Computed values

At the PBEsol level, monoclinic ordered W$_{0.5}$Mo$_{0.5}$SSe [Cm] (remark: doubtful) shows an electron effective mass of 0.59 m_e.
At the PBE level, the (110) surface of NiCu [C2/m] (4.8 Å film) shows a surface energy of 2.03 J/m2.
According to MACE-MPA-0 (machine-learned potential), ScAlN2 [P4/mmm] has a volume of 10.2 Å³/atom.
At the PBEsol level, neutral S on the Te site (site 1 of 2) in monoclinic Pb$_{4}$SnS$_{2}$Te$_{3}$ [C2/m] (30-atom supercell) shows a mean outward shift of the defect site's first shell of neighbours of -0.175 Å and a largest shift of a host atom of 0.189 Å.
According to r2SCAN+D3(BJ), monoclinic ordered Al$_{0.125}$In$_{0.625}$Ga$_{0.25}$Te$_{0.375}$Se$_{0.625}$ [Pm] has a formation energy of -0.55 eV/atom.
According to PBEsol, neutral H in an interstitial position in rhombohedral ordered InGa$_{0.5}$Al$_{0.5}$O$_{3}$ [R3] (40-atom supercell) has a largest shift of a host atom of 0.390 Å.
At the PBEsol level, Zr substituting for Y in RbYF4 [R-3m] (1 in 4) shows a lattice constant a of 3.961 Å, a lattice constant c of 21.81 Å, a mean distance from the doped site to its 8 nearest neighbours of 2.253 Å and a change in volume per atom of -1.369 %.
At the PBE level, a neutral Cd vacancy (site 6 of 6) in triclinic Cd$_{6}$Se$_{5}$Te [P1] (24-site supercell, all Δμ = 0 relative to the elemental phases) (remark: doubtful: it includes the strain energy of another functional's geometry) shows a formation energy of 2.96 eV.
According to PET-OMat-S (machine-learned potential), monoclinic Sn$_{2}$Sb$_{2}$SeTe$_{4}$ [Cm] has a volume of 33.9 Å³/atom.
At the PET-OMat-S (machine-learned potential) level, the (110) face of sphalerite (zinc sulfide) (5.7 Å thick film) shows a surface energy of 0.45 J/m2.
At the PBEsol level, a 2D sheet of SnPtS$_{4}$ shows a lattice constant a of 3.593 Å, a lattice constant b of 6.205 Å, a mean distance to the nearest neighbour of 2.413 Å, a height between the outermost atoms of 2.799 Å and a mean distance from S to its 3 nearest neighbours of 2.473 Å.
According to r2SCAN+rVV10, a 2D sheet of TaMoS$_{4}$ has a density of states within about 0.4 eV of the Fermi level of 0.425 states/eV per atom.
According to r2SCAN, the (10-10) surface of 2H-SiC [P63mc] (8.0 Å film, hydrogen-capped) has an ionization potential of 5.16 eV.
According to HSE03, the (110) face of orthorhombic TiSnS$_{4}$ [Imma] (5.0 Å thick film) has a theoretical smallest direct gap of 1.385 eV.
At the r2SCAN+D3(BJ) level, a 2D sheet of trigonal MoSSe [P3m1] (2-layer stack) shows a mean distance to the nearest neighbour of 2.446 Å, a height between the outermost atoms of 9.663 Å and a mean spacing of the layers of 6.508 Å.
According to PBE+D3(BJ), a 2D sheet of 2H-niobium disulfide (2-layer stack) has a cleavage energy of 0.55 J/m2.
According to r2SCAN+rVV10, a 2D sheet of rhombohedral bismuth selenide (2-layer stack) has an electron affinity of 5.05 eV.
According to PBEsol+U, substitutional Bi on the Mn site in rutile-type manganese(II) fluoride (substitution level 1/8) has a largest spin moment on one atom of 4.691 μB.
At the HSEsol level, the (11$\bar{2}$0) face of trigonal ordered AlP$_{0.5}$Sb$_{0.5}$ [P3m1] (8.2 Å thick film) shows an electron affinity of 3.73 eV.
At the r2SCAN level, the (001) face of cubic nickel monoaluminide [P2$_{1}$3] (11.6 Å thick film) shows a work function of 4.40 eV. When NiAl (Pm-3m) is measured, the work function is 4.8 eV (single crystal, (110) face).
According to PBEsol, α-lithium gallate has a formation energy of -2.08 eV/atom.
At the PBEsol level, neutral H in an interstitial position in trigonal ordered Ta$_{0.5}$Nb$_{0.5}$C [P3m1] (36-site supercell, all Δμ = 0 relative to the elemental phases) (remark: doubtful: it includes the strain energy of another functional's geometry) shows a formation energy of 0.74 eV.
According to PBEsol, a neutral W vacancy (next to 1 Mo and 7 W) in monoclinic W$_{6}$Mo [C2/m] (28-atom supercell) has a density of states within about 0.4 eV of the Fermi level of 0.499 states/eV per atom.
At the PBE+D3(BJ) level, monoclinic ordered Hf$_{0.75}$Zr$_{0.25}$S$_{2}$ [C2/m] shows a lattice constant a of 23.81 Å, a lattice constant b of 3.611 Å and a lattice constant c of 6.245 Å.
According to LDA, a neutral Ga vacancy in hexagonal ordered In$_{0.5}$Ga$_{0.5}$S [P$\bar{6}$m2] (32-site supercell, all Δμ = 0 relative to the elemental phases) (remark: doubtful: it includes the strain energy of another functional's geometry) has a formation energy of 3.24 eV.
At the PBEsol level, monoclinic TaW$_{3}$Mo$_{2}$ [Cm] shows a formation energy of -0.08 eV/atom.
According to PET-MAD-S 1.6 (machine-learned potential), substitutional Al on the Ge site (next to 3 Ir and 6 Pd) in trigonal IrPdGe [P31m] (substitution level 1/9) has a substitution energy of -0.65 eV.
According to PBEsol, hexagonal titanium dioxide [P6$_{2}$22] has a volume of 19.6 Å³/atom. Experimentally, TiO2 (P42/mnm) has a volume of 10.41 Å³/atom (diffraction).
At the PBE+D3(BJ) level, HfZrS4 [C2/m] shows a volume of 21.7 Å³/atom.
At the PBEsol level, RbO [Immm] shows an electron effective mass of 0.66 m_e.
According to HSEsol, a 2D sheet of rhombohedral WSTe [R3m] (2-layer stack) has a theoretical smallest direct gap of 1.085 eV.
At the PBE level, the (100) surface of WMoN2 [Pnnm] (7.4 Å film) shows a density of states within about 0.2 eV of the Fermi level of 0.428 states/eV per atom.